Calculated properties

- TaNb3Be4B4 (space group #187): r²SCAN calculated density 7.45 g/cm^3, E_hull (compound itself excluded from the hull) 0 meV atom⁻¹, atomisation energy per atom 6.32 eV per atom, density of states at the Fermi level 0.07 per eV per atom
- K7P3 (space group #166): HSE06 computed energy band gap 0.53 eV
- Cs2SiF6 (space group #225): r²SCAN modulus of rigidity (G) 7 GPa, elastic modulus (E) 19 GPa
- TlBa2IrTa2O9 (space group #164): r²SCAN computed energy band gap 2.17 eV
- ordered MnHg0.5Cd0.5 (space group #139): r²SCAN maximum local moment m_max 4.20 Bohr magnetons, spontaneous magnetization 0.00 T, magnitude of the spin polarisation of the Fermi-level density of states 0.00 %, energy change from FM to the most stable non-FM ordering -24 meV per magnetic atom
- TiV2S7 (space group #11): r2SCAN+rVV10 (remark: the magnetic order is undecided) magnetization M 0.20 Bohr magnetons per atom
- CsMnF4 (space group #85): r2SCAN+U (remark: the magnetic order is undecided) maximum local moment m_max 3.29 Bohr magnetons, spontaneous magnetization 0.46 T, energy change from FM to the most stable non-FM ordering 0.0 meV per magnetic atom [measured: ordered moment = 4 μB (for Mn, 2.2 K, neutron powder diffraction)]
- strontianite (SrCO3) (space group Pnma): the RPA on two polymorphs RPA correction to the energy difference E − E_start 0.0 meV atom⁻¹, E_RPA − E_RPA(start) 0.0 meV atom⁻¹
- FeNbTe (space group #216), double counting: fixed, bands: r2scan, kelvin: 600: r2SCAN+DMFT at 600 K with a fixed double counting magnetic-ion PDOS normalized to the total DOS at the poorer DMFT gap edge (0 when the gap is absent or determined by a wide band) 0.00 %
- Y2MoN3 (space group #62): r²SCAN magnetization M 0.00 Bohr magnetons per atom
- ZnGa2S4 (space group #122): r²SCAN bulk modulus 54 GPa
- YRuO4 (space group #13): r²SCAN formation energy -2.28 eV per atom
- SrScRhS4 (space group P21/c): r²SCAN computed smallest direct band-gap energy Eg,dir 1.25 eV
- CaCd7Al4As4S8 (space group R3m): r2SCAN+rVV10 bulk modulus 65 GPa
- CrVF8 (space group #3): r2SCAN+U+rVV10 maximum local moment m_max 2.39 Bohr magnetons, spontaneous magnetization 0.00 T, energy change from FM to the most stable non-FM ordering -6 meV per magnetic atom
- Be3SiB2 (space group I-42d), (111) surface: r²SCAN (remark: may be polar) surface energy γ 1.76 J/m^2
- Mg5V3O8 (space group Cmcm): r2SCAN+U formation energy -2.69 eV per atom
- MnSc2O4(OH) (space group #1): HSE06 computed smallest direct band-gap energy Eg,dir 3.10 eV
- Ti4Ru3Cu3 (space group #51): r²SCAN calculated density 8.22 g/cm^3, E_hull (compound itself excluded from the hull) 52 meV atom⁻¹, atomisation energy per atom 5.42 eV per atom, density of states at the Fermi level 0.49 per eV per atom
- ZrNb3Cr2Mn6 (space group Cm), double counting: fixed, bands: r2scan, kelvin: 600: r2SCAN+DMFT at 600 K with a fixed double counting magnetic-ion PDOS normalized to the total DOS at the poorer DMFT gap edge (0 when the gap is absent or determined by a wide band) 0.00 %
- Cu15Fe3Sc16Ti2O37N2 (space group #189): r2SCAN+U magnetization allowing for noncollinear spins 0.00 T, stabilization energy of the lowest collinear or noncollinear state relative to the ferromagnet 526 meV per magnetic atom
- Fe3MoO6 (space group Pna21): r2SCAN+U maximum local moment m_max 3.83 Bohr magnetons, spontaneous magnetization 0.00 T, energy change from FM to the most stable non-FM ordering -255 meV per magnetic atom
- ThCu5Sb3 (space group #129): r2SCAN+rVV10 magnetization M 0.00 Bohr magnetons per atom
- MgAl2TiO6 (space group #14): r²SCAN mean atomic volume 10.4 Å^3/atom
- CdGa6GeAs8 (space group F-43m), (110) surface: r²SCAN ionization potential (IP) 4.78 eV
- Th3AuAsSe (space group Imm2): r2SCAN+rVV10 formation energy -1.34 eV per atom
- Cu4SnO4 (space group #1): r2SCAN+rVV10 formation energy -0.94 eV per atom
- MgCoRh2 (space group #225), double counting: fixed, bands: r2scan, kelvin: 600: r2SCAN+DMFT at 600 K with a fixed double counting, paramagnetic PM-state E_gap (DMFT) 0.0 eV, maximum persistent local moment μ_loc (one Cartesian component, paramagnetic DMFT) 1.47 Bohr magnetons, largest equal-time local moment ⟨m_z²⟩^(1/2) from dynamical mean-field theory (DMFT) 1.88 Bohr magnetons
- Cd4AlPTe4 (space group #4): r2SCAN+rVV10 mean atomic volume 31.1 Å^3/atom
- ZrMnFe (space group #38): r²SCAN modulus of rigidity (G) 76 GPa, elastic modulus (E) 185 GPa
- NbO2F (space group C2/c): r²SCAN magnetization M 0.00 Bohr magnetons per atom
- CoWBO6 (space group #19): r2SCAN+U formation energy -1.97 eV per atom